LaOF (P4/nmm): theory against experiment

Lattice constant a: calculated: GGA-PBEsol 3.608 Å | lab: 4.091 Å (diffraction); 4.08 Å (298 K, powder XRD)
Lattice constant c: calculated: GGA-PBEsol 6.376 Å | lab: 5.852 Å (γ, PbFCl type); 5.837 Å (γ, tetragonal PbFCl type)
Volume: calculated: MACE-MPA-0 (machine-learned potential) 14.4 Å³/atom; HSE 14.15 Å³/atom; r²SCAN 14.22 Å³/atom; GGA-PBEsol 13.86 Å³/atom | lab: 16.32 Å³/atom (diffraction)